* SiTe3 [Pnma]: r²SCAN+rVV10 volume per atom 33.5 Å³ per atom
* diopside (calcium magnesium metasilicate): hybrid DFT (HSE06) volume per atom 11.1 Å³ per atom [lab value: volume = 10.98 Å³/atom (diffraction)]
* Ge3TeSe2 [Cm]: r²SCAN+rVV10 volume per atom 24.6 Å³ per atom
* Sc2SrO2 [I4/mmm]: r²SCAN+rVV10 volume per atom 23.3 Å³ per atom
* AlSbB2O6 [C2]: hybrid DFT (HSE06) volume per atom 13.6 Å³ per atom
* Al5Ba [P6/mmm]: DFT (PBEsol) volume per atom 21.3 Å³ per atom
* Ca3CoMnO6 [R-3c]: DFT (r2SCAN) volume per atom 11.4 Å³ per atom [lab value: volume = 11.58 Å³/atom (diffraction)]
* Ti7Ca8GeO24 [I4/m]: hybrid DFT (HSE06) volume per atom 11.0 Å³ per atom
* InIr2Er2 [Immm]: DFT (r2SCAN) volume per atom 20.9 Å³ per atom
* In5SnSb3Te [P1]: r²SCANh volume per atom 35.4 Å³ per atom
* HfZrC2 [P4/mmm]: r²SCAN+rVV10 volume per atom 12.7 Å³ per atom
* TmSb15Br48 [Cm]: HSE06+D3 volume per atom 31.4 Å³ per atom
* GaCu3 [P63/mmc]: DFT (r2SCAN) volume per atom 12.1 Å³ per atom
* Co8AlO16P3F4 [P1]: r²SCAN+U volume per atom 11.1 Å³ per atom
* HfBiSrKO6 [F-43m]: DFT (r2SCAN) volume per atom 14.1 Å³ per atom
* Ru3NpY2 [P4/mmm]: DFT (r2SCAN) volume per atom 19.5 Å³ per atom
* GeSi7 [P-43m]: r²SCAN+rVV10 volume per atom 20.3 Å³ per atom
* TaZr2Si2 [P4/mbm]: DFT (r2SCAN) volume per atom 17.6 Å³ per atom
* CuGeAsTe [R3m]: r²SCAN+rVV10 volume per atom 24.2 Å³ per atom
* Sn3S [Pmm2]: r²SCAN+rVV10 volume per atom 26.6 Å³ per atom
* Cu4ZrTe4 [I-42m]: optB86b-vdW volume per atom 24.7 Å³ per atom
* Li3Sb17S27 [P1]: r²SCAN+rVV10 volume per atom 24.3 Å³ per atom
* CuSm2As3O [Pnma]: DFT (r2SCAN) volume per atom 19.6 Å³ per atom
* In8Ag16B8OS31 [P1]: hybrid DFT (HSE06) volume per atom 20.1 Å³ per atom